Computed values

- L10 NiFe [P4/mmm], +2% biaxial strain in the (001) plane: PBEsol lattice strain Δd/d0 of the (001) planes -1.990 %
- tetragonal Hf2LaNaO6 [I-42m, tetragonal], +2% biaxial strain in the (110) plane, other dimensions held: PBE hole effective mass (harmonic mean over directions) 1.358 m₀, energy difference ΔE with respect to the unstrained lattice 12.55 meV atom⁻¹, half-trace of the in-plane stress tensor (compression negative) 7.389 GPa
- orthorhombic Fe2MnPd8Pt [Pmm2, orthorhombic]: LDA (remark: doubtful: it includes the strain energy of another functional's geometry) formation energy per atom -0.1 eV atom⁻¹
- HfZrSnO6 [P3m1], at 10 GPa: PET-OMAD-S (machine-learned potential) atomic volume 10 Å^3/atom
- tetragonal N5Sc4Y [I4/mmm, tetragonal]: PBEsol atomic volume 12 Å^3/atom
- tetragonal Ba2F3H3Na2 [P-4m2, tetragonal], at 3 GPa: PBEsol unit-cell parameter a 4.116 Å, length of lattice vector c 8.226 Å, crystallographic density Dx 4.536 g/cc, average nearest-neighbour interatomic distance 2.200 Å, shortest F nearest-neighbour distance 2.065 Å, distance from fluorine to the furthest atom in its first coordination sphere 2.107 Å
- orthorhombic AsMg2Mn2P [Pnma, orthorhombic]: PBE net magnetization 0.0 μB per atom
- MoSSe, 2D slab: PBE (remark: doubtful) electron affinity 4.4 eV
- cubic CsORb [F-43m, cubic], -0.5% biaxial strain in the (001) plane: r²SCAN (remark: doubtful) hole effective mass (harmonic mean over directions) 2.648 m₀
- monoclinic Cd3Mg2Se4Te [Cm, monoclinic]: PBE crystallographic density Dx 4.606 g/cc, average nearest-neighbour interatomic distance 2.650 Å, unit-cell parameter a 14.56 Å, b-axis lattice constant 4.401 Å, length of lattice vector c 10.74 Å, angle between the a and c axes of the conventional cell 119.6 degrees
- orthorhombic HfO8Ti3 [Immm, orthorhombic]: r²SCAN formation energy per atom -3.4 eV atom⁻¹
- trigonal Al3BGa5N12Sc3 [P31m, trigonal], -3% biaxial strain in the (10-10) plane, other dimensions held: PET-MAD-S 1.6 (machine-learned potential) energy difference ΔE with respect to the unstrained lattice 28.91 meV atom⁻¹, half-trace of the in-plane stress tensor (compression negative) -14.43 GPa
- cubic BaCr4Mn3O12 [Im-3, cubic]: PBE+U atomic volume 11 Å^3/atom
- Sc2InAl2N5 [C2/c]: PBEsol ΔE relative to the Imm2 ordered structure (37% unlike pairs) 7.426 meV atom⁻¹
- monoclinic IMnSbSe2 [C2/m, monoclinic], spins alternating (001) planes: mBJ theoretical bandgap energy 1.1 eV
- NbNiSe4, 2D slab: SevenNet-0 (machine-learned potential) (remark: doubtful: it relaxed to a cell whose proportions differ from the given one's by over 8%) formation energy per atom -0.5 eV atom⁻¹
- tetragonal BaO2SeSn [P4/mmm, tetragonal]: MACE-MPA-0 (machine-learned potential) formation energy per atom -1.5 eV atom⁻¹
- TiSiO4 [Cmmm], -3% biaxial strain in the (001) plane: LDA distance from silicon to the furthest atom in its first coordination sphere 1.804 Å, lattice strain Δd/d0 of the (001) planes 2.024 %
- MgSnO2 [P4mm]: rev-vdW-DF2 atomic volume 18 Å^3/atom
- orthorhombic Fe2NiPt [Pmm2, orthorhombic], -1.5% biaxial strain in the (010) plane: PBEsol atomic volume 12 Å^3/atom
- low quartz (O2Si): non-SCC DFTB (tight binding) atomic volume 12 Å^3/atom [observed: volume = 12.57 Å³/atom (diffraction)]
- orthorhombic O7Sn4Te [Pmm2, orthorhombic], on the lattice of Zr4O7Te: PBEsol average nearest-neighbour interatomic distance 2.110 Å, mean first-shell distance at the Sn site 2.163 Å
- trigonal C5Pb [P3m1, trigonal]: PBEsol theoretical bandgap energy 0.0 eV
- hexagonal PbTe [P6_3/mmc, hexagonal]: r²SCAN+rVV10 atomic volume 35 Å^3/atom [observed: PbTe (Fm-3m): volume = 33.60 Å³/atom (diffraction)]
- rhombohedral ClMn2P [R-3m, rhombohedral], at 4.5 GPa: PBE+U maximum spin magnetic moment on a single atom 4.268 μB
- hexagonal AlC2GeTa4 [P-6m2, hexagonal]: AM05 atomic volume 14 Å^3/atom
- monoclinic C2Ge4Si5Sn [Pm, monoclinic]: PBEsol formation energy per atom 0.2 eV atom⁻¹
- cubic BCr2FeNb3 [Fd-3m, cubic]: PBE atomic volume 14 Å^3/atom
- cubic CTa [F-43m, cubic]: MS2 theoretical bandgap energy 0.0 eV
- rhombohedral GeSb2Te4 [R3m, rhombohedral]: rev-vdW-DF2 formation energy per atom -0.1 eV atom⁻¹ [observed: GeSb2Te4 (layered tetradymite-like, R-3m): formation enthalpy = -79.14 kJ/mol (298 K, silver-saturated, extrapolated from 455-505 K, EMF of galvanic cells)]
- monoclinic C4Ge3Si5 [Pm, monoclinic], +1.6% biaxial strain in the (100) plane: r²SCAN (remark: doubtful) energy difference ΔE with respect to the unstrained lattice 4.499 meV atom⁻¹
- orthorhombic CdO4WZn [Pmc2_1, orthorhombic]: PBEsol formation energy per atom -1.4 eV atom⁻¹